Formula  Space group  Case  Functional  Result  lab value
ordered Sn0.125Si0.375Ge0.5  #215  (001) plane strained biaxially by -1%  PBE  minimum optical phonon frequency ω_min at the Γ point (imaginary modes negative) 69.71 cm-1  -
rock salt HfC  -  uniaxial ε_[001] = +2%, ε⊥ = 0  PBE  minimum optical phonon frequency ω_min at the Γ point (imaginary modes negative) 369.4 cm-1  -
β-LiAl  Fd-3m  -  PET-OMAD-S (machine-learned potential)  minimum optical phonon frequency ω_min at the Γ point (imaginary modes negative) 270.4 cm-1  -
Sn2SSe  Pmm2  -1% uniaxial strain along [010]  PBEsol  minimum optical phonon frequency ω_min at the Γ point (imaginary modes negative) -36.01 cm-1  -
Ge1 O8 Si2 Sn1  #156  -  MACE-MPA-0 (machine-learned potential)  minimum optical phonon frequency ω_min at the Γ point (imaginary modes negative) -184.8 cm-1  -
Mo1 Si6 W2  #21  uniaxial ε_[001] = -1.5%, ε⊥ = 0  MACE-MPA-0 (machine-learned potential)  minimum optical phonon frequency ω_min at the Γ point (imaginary modes negative) 131.1 cm-1  -
Ir1 Ni1 Si2  #99  -  PBE  minimum optical phonon frequency ω_min at the Γ point (imaginary modes negative) 128.9 cm-1  -
TiSiO4  P2  -  rigid-ion Morse (force field)  minimum optical phonon frequency ω_min at the Γ point (imaginary modes negative) 32.17 cm-1  -
As1 Cu3 S2 Se2  #35  -  PBE  minimum optical phonon frequency ω_min at the Γ point (imaginary modes negative) -50.22 cm-1  -
As1 In3 Sb2  #44  (001) plane strained biaxially by +0.75%  PET-OMAD-S (machine-learned potential)  minimum optical phonon frequency ω_min at the Γ point (imaginary modes negative) 40.46 cm-1  -
D03 Mg3La  -  -  PET-MAD-S 1.6 (machine-learned potential)  minimum optical phonon frequency ω_min at the Γ point (imaginary modes negative) 164.2 cm-1  -
Mo1 Si4 Zr1  #3  -  MACE-MPA-0 (machine-learned potential)  minimum optical phonon frequency ω_min at the Γ point (imaginary modes negative) 122.8 cm-1  -
1T-NbSe2  -  (0001) in-plane biaxial strain of -3%, no out-of-plane cell relaxation  rev-vdW-DF2  minimum optical phonon frequency ω_min at the Γ point (imaginary modes negative) 148.0 cm-1  -
rock-salt SnSb  Fm-3m  +1% uniaxial strain along [001]  r2SCAN  minimum optical phonon frequency ω_min at the Γ point (imaginary modes negative) 43.38 cm-1  -
NaCl-type LiH  -  (001) in-plane biaxial strain of +2%, no out-of-plane cell relaxation  PBEsol  minimum optical phonon frequency ω_min at the Γ point (imaginary modes negative) 553.5 cm-1; mean electronic dielectric constant ε∞ 4.633; static refractive index n(0) averaged over directions 2.152; birefringence Δn (ne − no) -0.040  unstrained LiH (Fm-3m): electronic permittivity 3.6 (low temperature), refractive index 1.9 (prism indices at 436-589 nm extrapolated to infinite wavelength)
wurtzite ZnS  P63mc  +1.5% biaxial strain in the (10-10) plane  PBEsol  minimum optical phonon frequency ω_min at the Γ point (imaginary modes negative) 72.08 cm-1; mean electronic dielectric constant ε∞ 6.010; static refractive index n(0) averaged over directions 2.451  unstrained ZnS (phase not stated): electronic permittivity 5.13; unstrained ZnS (β, F-43m): refractive index 2.36 (single crystal, at 600 nm)
ordered Si0.5Ge0.5  #166  (11-20) plane strained biaxially by -1%  LDA  minimum optical phonon frequency ω_min at the Γ point (imaginary modes negative) 75.79 cm-1  -
high quartz (SiO2)  -  [0001] axis strained uniaxially by +0.5%  Vashishta (force field)  minimum optical phonon frequency ω_min at the Γ point (imaginary modes negative) -100.1 cm-1  -
TiSnS4  P-3m1  +2.4% biaxial strain in the (0001) plane, other dimensions held  PBE+D3(BJ)  minimum optical phonon frequency ω_min at the Γ point (imaginary modes negative) 21.30 cm-1  -
Co3 Ir1 Si4  #146  (0001) plane strained biaxially by -3%  PBE  minimum optical phonon frequency ω_min at the Γ point (imaginary modes negative) 144.8 cm-1  -
Al2 As1 Ga1 Sb2  #44  -  PBEsol  minimum optical phonon frequency ω_min at the Γ point (imaginary modes negative) 60.75 cm-1  -
Cl12 Cs4 Ge1 Ti1  #166  -  PBEsol  minimum optical phonon frequency ω_min at the Γ point (imaginary modes negative) 27.17 cm-1; mean electronic dielectric constant ε∞ 3.150; static refractive index n(0) averaged over directions 1.775  -
Hg1 I4 Pb1  #166  -  PBE+D3(BJ)  minimum optical phonon frequency ω_min at the Γ point (imaginary modes negative) 14.77 cm-1  -
ordered AlP0.5As0.5  #115  [110] axis strained uniaxially by +1%  PBEsol  minimum optical phonon frequency ω_min at the Γ point (imaginary modes negative) 84.14 cm-1  -
Al3 Cu1 In2 O8  #8  -  SevenNet-l3i5 (machine-learned potential)  minimum optical phonon frequency ω_min at the Γ point (imaginary modes negative) 55.50 cm-1  -
Ga4PAs3  Amm2  +1.5% biaxial strain in the (001) plane  PET-OMat-S (machine-learned potential)  minimum optical phonon frequency ω_min at the Γ point (imaginary modes negative) 58.55 cm-1  -
CuPt-ordered In0.5Ga0.5Sb  -  pressurized to 2 GPa  PBEsol  minimum optical phonon frequency ω_min at the Γ point (imaginary modes negative) 29.77 cm-1  -
Au2NaClBr2  P3m1  at 1 GPa  PBE  minimum optical phonon frequency ω_min at the Γ point (imaginary modes negative) -79.16 cm-1  -
α-LiAlO2  #166  (0001) plane strained biaxially by +1.2%  PBEsol  minimum optical phonon frequency ω_min at the Γ point (imaginary modes negative) 246.1 cm-1; mean electronic dielectric constant ε∞ 3.133; static refractive index n(0) averaged over directions 1.770  unstrained LiAlO2 (phase not stated): refractive index 1.606 (at 589 nm, along c)
Al1 Ga1 In1 Sb3  #44  shear strain of +4.5% between the [010] and [100] directions  PET-OMat-S (machine-learned potential)  minimum optical phonon frequency ω_min at the Γ point (imaginary modes negative) 43.18 cm-1  -
Co1 Ni1 Ru1 Si6  #156  -  MACE-MPA-0 (machine-learned potential)  minimum optical phonon frequency ω_min at the Γ point (imaginary modes negative) 71.93 cm-1  -
Hg2 S6 Te1 Zn5  #160  -  Stillinger-Weber (force field)  minimum optical phonon frequency ω_min at the Γ point (imaginary modes negative) 28.51 cm-1  -